graphite (C) (P63/mmc): theory against experiment

### C12
| source | value | notes |
|---|---|---|
| DFT-LDA | 209.6 GPa | calculated |
| r²SCAN+rVV10 | 191 GPa | calculated |
| optB88-vdW | 186.3 GPa | calculated |
| rev-vdW-DF2 | 189.4 GPa | calculated |
| GFN1-xTB (tight binding) | 336.5 GPa | calculated |
| experiment | 180 GPa | graphite, 300 K |
| experiment | 139 GPa | single crystal, 300 K |

### Debye temperature
| source | value | notes |
|---|---|---|
| r²SCAN+rVV10 | 1160 K | calculated |
| experiment | 413 K | graphite, compiled low-temperature limit |
| experiment | 1970 K | graphite |
| experiment | 1973 K | graphite |

### Thermal expansion at 300 K
| source | value | notes |
|---|---|---|
| r²SCAN+rVV10 | 7.2 10⁻⁶/K | calculated |
| experiment | 7.9 10⁻⁶/K | graphite, 273 to 373 K |
| experiment | 7.6 10⁻⁶/K | graphite, 298 K |
| experiment | 7.92 10⁻⁶/K | graphite, 313 K |